Computed values

Pt₃Be₂Te₂ (space group R3̄m) by rev-vdW-DF2 => D_calc 11.84 g/cm³, signed distance to the hull of all other phases (positive above) 150 meV/atom, Fermi-level density of states 0.48 per eV per atom
cubic perovskite TlMnCl3 (space group Pm-3m) by r²SCAN linear response, mean field => T_N^MFA (linear response) 203 K
U₅CN₃ (space group P3m1) by r2SCAN => mean atomic volume 15.2 Å³/atom
AlB2-type tungsten diboride (space group P6/mmm) by PBE => D_calc 12.83 g/cm³, signed distance to the hull of all other phases (positive above) 287 meV/atom, crystal binding energy relative to isolated atoms 7.05 eV atom⁻¹, Fermi-level density of states 0.46 per eV per atom [experimental value: WB2 (hexagonal): density = 12.75 g/cm³]
Li₂V₃O₇ (space group C2/m) by r²SCAN+U => max. atomic moment 0.83 Bohr magnetons, μ_0M_s 0.00 T, energy gain of the FM state over the most stable alternative spin configuration -33 meV per magnetic atom
MgTaO₃F (space group Amm2) by r2SCAN => magnetization M 0.00 μ_B/atom
calcium acetylide (space group I4/mmm) by diffusion Monte Carlo on cohesion (with LDA's fixed nodes, against r²SCAN) => DMC correction to the cohesive energy -0.05 eV atom⁻¹
palladium(II) fluoride (space group Fd3̄m) by PBE => mean atomic volume 18.9 Å³/atom [experimental value: PdF2 (P42/mnm): volume = 13.87 Å³/atom (diffraction)]